formula & space group & system & method & remark & result & lab value \\
\hline
CdBe3S3Se & P3m1, no. 156 & - & GGA-PBEsol & - & ΔHf -0.82 eV per atom & - \\
PdPtCo2O4 & C2/m, no. 12 & - & DFT-LDA & - & shortest Co–neighbor distance in the first coordination shell 1.862 Å; longest Co–X distance (X = first-shell neighbor) 1.871 Å & - \\
Cu2InGaO4 & P-3m1, no. 164 & - & revPBE & doubtful: the gap is so narrow that the bands may be inverted & hole effective mass (harmonic mean over directions) 2.933 m₀ & - \\
WHf3Se2Te6 & P3m1, no. 156 & - & PET-MAD-S 1.6 (machine-learned potential) & doubtful: it includes the strain energy of another functional's geometry & ΔHf -0.71 eV per atom & - \\
Ta2Re2SeTe7 & P3m1, no. 156 & P = 3 GPa & r²SCAN & - & DOS within ~0.4 eV of EF 0.669 states/eV per atom & - \\
Ga8P5As3 & Pm, no. 6 & - & PET-OMat-S (machine-learned potential) & - & cell volume per atom 21.9 Å3/atom & - \\
TaNbV2O10 & Pm, no. 6 & - & DFT-LDA & - & hole effective mass (harmonic mean over directions) 2.230 m₀ & - \\
BP & Fmm2, no. 42 & keeping the BAs lattice & r²SCAN & - & calculated band gap 0.47 eV & unstrained BP (sphalerite): band gap 2.1 eV (298 K, approximate) \\
PtNi2IrGe2Si2 & Pm & - & PET-OMat-S (machine-learned potential) & - & bulk modulus B 160 GPa & - \\
Sc7YN8 & C2/m, no. 12 & - & r²SCAN & doubtful: it includes the strain energy of another functional's geometry & ΔHf -2.14 eV per atom & - \\
Al3As2Sb & P3m1, no. 156 & - & DFT-LDA & - & ΔHf -0.33 eV per atom & - \\
antifluorite Mg2Ge & Fm-3m, no. 225 & keeping the Mg2Si lattice & DFT-LDA & - & longitudinal wave speed cL in a polycrystal 6.151 km/s; isotropic aggregate VS 3.847 km/s; θD from elastic constants 461.5 K & unstrained Mg2Ge (Fm-3m): Debye temperature 363 K (300 K) \\
HfZrO4 & P-4m2, no. 115 & -1.2% isotropic strain within the (100) plane & GGA-PBE & - & cell volume per atom 11.2 Å3/atom & - \\
YReIr2Si2 & Cmmm, no. 65 & - & PET-OMat-S (machine-learned potential) & without LO-TO splitting & maximum zone-center phonon frequency (no LO-TO splitting) 457 1/cm & - \\
LiC & Immm, no. 71 & -2% isotropic strain within the (001) plane & GGA-PBE & - & lattice parameter a 3.556 Å; b-axis lattice constant 4.734 Å; lattice parameter c 5.407 Å; density 1.383 g/cc; ⟨dNN⟩ 1.710 Å; shortest C–neighbor distance in the first coordination shell 1.255 Å & LiC (Immm): a = 3.656, b = 4.834, c = 5.442 Å (single crystal, powder X-ray diffraction, on the paper's own axes); unstrained LiC (orthorhombic, Immm): density 1.3 g/cm³ \\
CoCu & P-6m2, no. 187 & +0.75% isotropic strain within the (10-10) plane & GGA-PBEsol & - & lattice parameter c 4.215 Å; density 9.188 g/cc; ⟨dNN⟩ 2.454 Å; shortest Co–neighbor distance in the first coordination shell 2.454 Å; longest Co–X distance (X = first-shell neighbor) 2.546 Å; out-of-plane strain ε⊥ for the (10-10) orientation -0.609 % & - \\
GeSiO4 & P-421m, no. 113 & +1% strain applied along the [001] axis & HSE06@PBE & - & calculated band gap 4.84 eV & - \\
Ti3Ge & Pm-3n, no. 223 & - & r²SCAN & - & cell volume per atom 16.0 Å3/atom & - \\
alpha-Bi2O3 & - & +3% isotropic strain within the (010) plane & CHGNet 0.3.0+D3(BJ) (machine-learned potential) & doubtful: it relaxed to a cell whose proportions differ from the given one's by over 8% & cell volume per atom 16.6 Å3/atom & unstrained Bi2O3 (P21/c): volume 16.51 Å³/atom (diffraction) \\
SiGe2N4 & P21/m, no. 11 & +0.5% isotropic strain within the (001) plane & GGA-PBEsol & - & cell volume per atom 11.9 Å3/atom & - \\
NiNbO2F2 & C2/c, no. 15 & - & PBE+U & - & cell volume per atom 13.3 Å3/atom & - \\
diaspore (HAlO2) & Pnma, no. 62 & - & r²SCAN+D3(BJ) & doubtful: it includes the strain energy of another functional's geometry & ΔHf -2.58 eV per atom & formation enthalpy -1000 kJ/mol, or -2.59 eV/atom (evaluated fit to measured solubilities and phase equilibria) \\
VNbO4 & Cmmm & +3% biaxial strain in the (001) plane & GGA-PBEsol & - & net spin moment 0.29 μ_B/atom & - \\
Sc6InAlN8 & Pmmm, no. 47 & -0.75% strain applied along the [100] axis & PET-OMat-S+D3(BJ) (machine-learned potential) & - & cell volume per atom 11.0 Å3/atom & - \\